Within r2SCAN+rVV10, ordered NbMo0.5W0.5O5 [#115] (remark: doubtful: it includes the strain energy of another functional's geometry) is found to have a ΔEf of -2.41 eV atom⁻¹.
A two-dimensional crystal of Hf2TiTe6 was studied in SOGGA, where its work function equals 4.88 eV.
Within optB88-vdW, the (110) surface of LaRhP [I41md] (4.3 Å film) is found to have a calculated bandgap of 0.00 eV. In the lab, bulk LaRhP (I41md) shows a band gap of 0 eV (a metal, no gap).
La2Zn6Ge3 [P-62m] was studied in r²SCAN, where its a equals 7.672 angstrom, its c-axis length equals 4.137 angstrom, its theoretical density equals 6.992 g/cc, its mean distance to the closest neighbouring atom equals 2.645 angstrom and its min. internuclear distance equals 2.489 angstrom. Experiment gives it a = 7.709, c = 4.15 Å (X-ray powder diffraction).
InCu3Au4Sn4 [#12] was studied in PBEsol, where its volume equals 19.0 A^3/atom.
Within r²SCAN, Lu substituting for Y (17-fold site) in Y3Ag3Ga8 [C2/m] (1 in 6) is found to have a ΔE_sub of 0.37 eV.
the (001) Co2Ni3 surface [#139] (film 17.5 angstroms in thickness) was studied in PBEsol, where its net magnetization equals 1.06 μB per atom.
Within PBEsol, the (100) CdSnZn2Te4 surface [#12] (film 13.7 angstroms in thickness) is found to have a D(E) averaged from about 0.2 eV below to about 0.2 eV above EF of 0.164 states/eV per atom.
Cu substituting for Pd in PdAgZn2 [Fm-3m] (1 in 8) was studied in r²SCAN, where its D(E) averaged from about 0.4 eV below to about 0.4 eV above EF equals 0.279 states/eV per atom.
A neutral O-site vacancy (2-fold site) in PbHfO3 [#46] (30-site supercell) was studied in HSE06, where its calculated largest energy gap near the Fermi level equals 2.709 eV and its calculated electronic gap between occupied and empty levels equals 0.000 eV. Measurements on undoped PbHfO3 (perovskite, Pbam) find a band gap of 3.4 eV (optical measurement).
Within HSE12s, a two-dimensional crystal of Hf2Ti2SnS10 [#12] (number of layers: 1) is found to have an ionisation energy of 7.02 eV.
The (11-20) surface of CdZn4SeTe4 [R3m] (6.4 Å film) was studied in PBEsol, where its CBM depth below vacuum equals 3.73 eV.
Within OFR2, a neutral Al-on-Ag antisite defect (next to 4 Ag and 6 Al) in YAg5Al7 [#5] (supercell size: 26 atoms, reference: pure elements) (remark: doubtful: it includes the strain energy of another functional's geometry) is found to have a defect formation energy of 0.35 eV.
A two-dimensional crystal of PdSnSe4 [#12] (4L) was studied in rVV10, where its CBM depth below vacuum equals 5.21 eV.
Mg replacing Ti in D022 TiAl3 (20% Mg-doped) was studied in LDA, where its D(E) averaged from about 0.4 eV below to about 0.4 eV above EF equals 0.399 states/eV per atom.
Within PBEsol, Li replacing Fe in L12 Fe3Ga (1 in every 24 substituted) is found to have a D(E) averaged from about 0.4 eV below to about 0.4 eV above EF of 0.671 states/eV per atom, an electron spin polarization in an energy window around EF of -23.51 %, a total spin magnetic moment of the cell of 52.01 Bohr magnetons and a largest on-site spin moment of 2.363 Bohr magnetons.
Within HSE06, Se replacing Sb in ordered Cs2AuAs0.5Sb0.5 [#38] (1 in every 4 substituted) is found to have a calculated largest energy gap near the Fermi level of 1.417 eV and a calculated electronic gap between occupied and empty levels of 0.000 eV.
Within LDA, ScCuOS [P4/nmm] is found to have a directionally averaged hole effective mass (harmonic mean) of 0.687 mₑ.
the (100) CsCdInP2 surface [#12] (film 20.5 angstroms in thickness) was studied in sX-LDA, where its calculated bandgap equals 0.92 eV.
Within LDA, Au replacing Ir in Y2IrSi [#5] (1 in every 7 substituted) (remark: doubtful: it includes the strain energy of another functional's geometry) is found to have a ΔE_sub of 0.13 eV.
Within r2SCAN+D3(BJ)-ATM, the (010) Sr2SiO4 surface [#70] (film 10.2 angstroms in thickness) is found to have an ionisation energy of 4.99 eV.
Within r²SCAN, the (11-20) surface of HfTiAsP [P-3m1] (5.4 Å film) is found to have a D(E) averaged from about 0.2 eV below to about 0.2 eV above EF of 0.437 states/eV per atom.
Ge replacing Sn (site 1 of 2) in InSn3Te4 [#123] (1 in every 12 substituted) was studied in r2SCAN+SOC, where its D(E) averaged from about 0.4 eV below to about 0.4 eV above EF equals 0.248 states/eV per atom.
Within HSE06, V substituting for Zr in SrLa2ZrO6 [R3] (1 in 4) is found to have an a of 5.975 angstrom, a c-axis length of 15.16 angstrom, an average of the 6 shortest interatomic distances from the doping site of 1.982 angstrom and a volumetric strain based on volume per atom of -2.219 %.
Within PBEsol, AgSn2Sb [#166] is found to have a ΘD (elastic) of 164.8 K.
Within HSE06, the (010) R-Nb2O5 surface (film 5.7 angstroms in thickness) is found to have a surface energy per unit area of 0.68 J/m2.
Within LAK, a neutral Mg vacancy in Ca3MgO4 [Pmmm] (32-atom cell, from the pure elements) (remark: doubtful: it includes the strain energy of another functional's geometry) is found to have a defect formation energy of 7.60 eV.
Within r²SCAN, Au substituting for Ir in Nb6IrNi [Pm-3] (1 in 4) is found to have a D(E) averaged from about 0.4 eV below to about 0.4 eV above EF of 0.918 states/eV per atom.
BiIn3Sb2Te9 [#8] was studied in BEEF-vdW (remark: doubtful: it includes the strain energy of another functional's geometry), where its ΔEf equals -0.19 eV atom⁻¹.
The neutral In self-interstitial in ordered InP0.625As0.375 [#156] (48-site supercell) was studied in MGGAC, where its calculated largest energy gap near the Fermi level equals 0.606 eV and its calculated electronic gap between occupied and empty levels equals 0.000 eV.
Within r²SCAN, Os replacing Ru in Ba2MgRuO6 [#225] (1 in every 4 substituted) (remark: not the ground state) is found to have an a of 8.070 angstrom, an average of the 6 shortest interatomic distances from the doping site of 1.870 angstrom and a volumetric strain based on volume per atom of 0.547 %.
Within PBEsol, a neutral Co-on-In antisite (7-fold site) in Co3In7 [Im-3m] (40-atom cell) is found to have a D(E) averaged from about 0.4 eV below to about 0.4 eV above EF of 0.906 states/eV per atom, an electron spin polarization in an energy window around EF of -32.06 %, a total spin magnetic moment of the cell of 8.42 Bohr magnetons and a largest on-site spin moment of 1.785 Bohr magnetons.